Calculated properties

crystal, symmetry, case, theory, remark, result, measured
tetragonal Fe4CoAlB2, I4/mcm, -, DFT-r2SCAN, -, largest atomic moment 2.43 μB; magnetisation 1.58 T; size of the spin polarisation at Fermi level 55 %; lead of parallel spins over the best other order 33 meV per magnetic atom, -
NiAs-type TiS, -, (10-10) facet, DFT-PBEsol, -, work function 4.02 eV, -
Hf5Sb3, Pnma, -, r2SCAN+rVV10, -, density 12.05 g/cm³; energy above competing phases 22 meV/atom; cohesive energy 5.79 eV/atom; states at Fermi level 0.62 per eV per atom, -
tetragonal RbBrF4, I4/mcm, -, r2SCAN+U, -, shear modulus 6 GPa; Young's modulus 15 GPa, -
tetragonal ordered PdIn0.5Al0.5, P4/mmm, -, DFT-r2SCAN, -, shear modulus 47 GPa; Young's modulus 128 GPa, -
HfCu2, P6/mmm, -, DFT-r2SCAN, -, shear modulus 56 GPa; Young's modulus 149 GPa, -
orthorhombic Hf5C4N, Immm, -, DFT-r2SCAN, 99% if the elements aren't told apart, share of the equilibrium shape on its main form of face 66 %, -
Ga2Al4O9, P-3c1, (11-22) surface, DFT-r2SCAN, -, surface energy 1.89 J/m², -
trigonal Gd2AsI2, P-3m1, -, DFT-HSE06, -, calculated band gap 0.00 eV, -
Al2GeSe, I-42d, -, DFT-HSE06, -, calculated least direct gap 1.99 eV, -
rhombohedral Ti6N, R-3, -, DFT-r2SCAN, -, density 4.65 g/cm³; energy above competing phases 12 meV/atom; cohesive energy 5.31 eV/atom; states at Fermi level 0.79 per eV per atom, -
orthorhombic BiCuS, Pnma, (210) facet, DFT-r2SCAN, -, ionization potential 4.37 eV, -
monoclinic Zr6As2O, C2/m, interstitial N, DFT-r2SCAN, -, binding energy of one added N atom 4.15 eV; volume that one added N atom takes up 0.3 Å³; change of the cell's net moment with one N atom added 0.00 μB, -
rhombohedral NiPt3, R-3m, neutral missing Ni atom, DFT-r2SCAN, -, change of the net moment by a vacancy -2.45 μB, -
Ca2Pd4Al3, Cmce, -, r2SCAN+rVV10, -, shear modulus 35 GPa; Young's modulus 93 GPa, -
CaAuSb, F-43m, -, DFT-r2SCAN, -, calculated band gap 0.00 eV, -
arsenopyrite-type FeAsTe, -, -, DFT-HSE06, -, calculated band gap 1.53 eV, -
spinel NiRh2S4, -, -, r2SCAN+rVV10, -, shear modulus 48 GPa; Young's modulus 129 GPa, -
orthorhombic ordered Hf0.5Zr0.5B2, Pmmm, -, DFT-r2SCAN, -, volume 10.1 Å³ per atom, -
monoclinic HgWO4, C2/c, -, DFT-r2SCAN, -, formation energy -1.71 eV per atom, formation enthalpy -937 kJ/mol (298 K)
hexagonal AuScO2, P63/mmc, -, "the study of doping limits (r2SCAN, against HSE06's band edges)", -, n-type doping limit below the conduction-band bottom 1.93 eV; p-type doping limit above the valence-band top -1.39 eV; lower doping limit -1.39 eV, -
cubic In27AsP26, F-43m, -, DD-r2SCANH with spin-orbit coupling, -, calculated band gap 1.50 eV, -
orthorhombic LuCoC2, Amm2, -, DFT-r2SCAN, -, calculated band gap 0.00 eV, "band gap 0 eV (a metal, no gap)"
orthorhombic SrLaCuS3, Pnma, -, a fit to the RPA's screening (on r2SCAN's bands), -, inverse range of the screening 1.29 Å⁻¹, -